DFT results

* Cu3Ni (I4/mmm), +1% uniaxial strain along [100]: PBEsol ⟨vF⟩ 5.617 10⁵ m/s, strain energy Es 0.334 meV per atom, σ (uniaxial, tension positive) 1.094 GPa
* monoclinic Se (C2/m, no. 12), at 1.5 GPa: PBE volume per atom 22.5 Å3/atom; vs experiment: Se (P21/c) at ambient pressure: volume 30.28 Å³/atom (diffraction)
* rhombohedral AlVO3 (R32, no. 155), +1% equibiaxial strain in (0001): PBEsol net magnetization 0.40 μB per atom
* monoclinic Ni5Co3Si8 (Pm, no. 6), uniaxial [001] strain of +2%: SevenNet-l3i5 (machine-learned potential) strain energy Es 1.200 meV per atom, σ (uniaxial, tension positive) 1.656 GPa
* BiAlS3 (P21/m): PET-OMat-S (machine-learned potential) Hill-averaged shear modulus GH 23.29 GPa, Hill Young's modulus EH 58.66 GPa, VRH Poisson's ratio 0.259, speed of sound (longitudinal, polycrystalline) 3.951 km/s, vt (polycrystal) 2.253 km/s, ΘD (elastic) 258.3 K
* orthorhombic In2Ag2Au (Aea2, no. 41), at 8 GPa: PET-OMAD-S (machine-learned potential) volume per atom 18.9 Å3/atom
* AgScSe2 (I41/amd), +2% uniaxial strain along [110], other dimensions held: PBE strain energy Es 2.725 meV per atom, σ (uniaxial, tension positive) 2.078 GPa
* rhombohedral NbTiC2 (R-3m, no. 166), +1.8% shear, axes [1-100] and [11-20]: r2SCAN DOS near EF (about ±0.2 eV) 0.302 states/eV per atom, ⟨vF⟩ 6.462 10⁵ m/s, strain energy Es 2.370 meV per atom, shearing stress (τ) 3.911 GPa